## Mo1 Se2, free-standing 2D crystal, lattice fixed to that of MoS₂
PBE+SOC results
harmonic mean of the directional hole effective masses: 0.755 m0

## cubic Si1 Zr1 in Fm3̄m
DFT (PBEsol) results
K_0: 121 GPa

## rhombohedral Ca4 O6 Pd1 in R3̄c, under biaxial strain of -3.6% in the (0001) plane
LAK results
effective mass of electrons: 1.71 m0

## Cu3Al5 in Pm, -2.4% biaxial strain in the (001) plane
DFT-LDA results
electronic density of states near the Fermi level (within about 0.2 eV): 0.284 states/eV per atom

## orthorhombic Co1 Nb1 Si1 in Pnma
DFT (PBE) results
a-axis length: 6.253 Å
b: 3.658 Å
unit-cell edge length c: 7.072 Å

## hexagonal As1 Au3 Ca3 P1 Sb1 in P6̄
PBEsol+D3 results
remark: doubtful
electronic density of states near the Fermi level (within about 0.2 eV): 0.067 states/eV per atom

## TlGaS2 in P3m1
MACE-MPA-0+D3(BJ) (machine-learned potential) results
ΔE_f: -0.40 eV atom⁻¹

## monoclinic Li2ZrO3 in C2/c
PET-MAD-S 1.6 (machine-learned potential) results
average volume per atom: 10.1 Å^3/atom

## monoclinic C3 Hf1 Ta2 in P2₁/m
r2SCAN meta-GGA results
ΔE_f: -0.91 eV atom⁻¹

## LiNiGa2 in Fm-3m
vdW-DF2 results
ΔE_f: -0.23 eV atom⁻¹

## NaAgIBr in R3m
PET-MAD-S 1.6 (machine-learned potential) results
G_VRH: 9.38 GPa
E_Hill: 25.21 GPa
elastic stiffness c11: 40.41 GPa
elastic stiffness c12: 21.99 GPa
elastic stiffness c13: 20.12 GPa
elastic stiffness c33: 38.20 GPa

## orthorhombic Mo3 S8 Sn1 in Pmm2
GFN1-xTB (tight binding) results
remark: doubtful: it relaxed to a cell whose proportions differ from the given one's by over 8%
electronic density of states near the Fermi level (within about 0.4 eV): 0.178 states/eV per atom

## cubic Ge3 Si5 in P4̄3m, biaxially strained by -3% in the (110) plane, cell otherwise fixed
Tersoff (force field) results
total energy per atom referenced to zero strain: 28.00 meV atom⁻¹
average in-plane stress (tensile positive): -7.567 GPa

## trigonal Al1 C1 Ta1 Ti1 in P3̄m1
DFT (PBE) results
electronic density of states near the Fermi level (within about 0.2 eV): 0.271 states/eV per atom

## rock-salt BaO in Fm-3m
PET-MAD-S 1.6+D3(BJ) (machine-learned potential) results
remark: without LO-TO splitting
maximum zone-center phonon frequency (no LO-TO splitting): 125 cm-1
lab value: highest zone-centre phonon 146 cm⁻¹ (infrared TO mode)

## monoclinic Mg1 O4 Zn3 in Cc
PET-OMat-S (machine-learned potential) results
average volume per atom: 12.4 Å^3/atom

## tetragonal Mn1 Se1 in I4̄m2, biaxially strained by +2% in the (110) plane, cell otherwise fixed
SCAN results
net spin moment: 0.00 μ_B/atom

## Bi1 In1 Se3, free-standing 2D crystal, uniaxially strained in-plane by +1.2%, normal to a shortest lattice vector
HSE06@PBE results
computed direct gap E_g,dir: 1.154 eV

## reidite (ZrSiO₄) in I4₁/a, under biaxial strain of -2% in the (100) plane
PET-OMAD-S (machine-learned potential) results
total energy per atom referenced to zero strain: 9.820 meV atom⁻¹
average in-plane stress (tensile positive): -8.287 GPa

## orthorhombic C4 Ta3 Ti1 in Cmmm
r2SCAN meta-GGA results
a-axis length: 6.273 Å
b: 8.880 Å
unit-cell edge length c: 3.138 Å
D_calc: 12.14 g/cc
mean NN distance: 2.213 Å

## orthorhombic Nb1 O6 Pb2 Sc1 in Amm2, under biaxial strain of -2% in the (001) plane
DFT (PBEsol) results
out-of-plane strain normal to (001): 1.698 %

## tetragonal Cd1 Cl2 F2 Rb2 in P4/mmm
r2SCAN+D3(BJ) results
effective mass of electrons: 0.49 m0

## cubic Nd1 Si12 V4 in Im3̄
DFT (PBE) results
average volume per atom: 18.0 Å^3/atom

## Sn4SiC3 in P3m1
rev-vdW-DF2 results
computed electronic band gap: 0.00 eV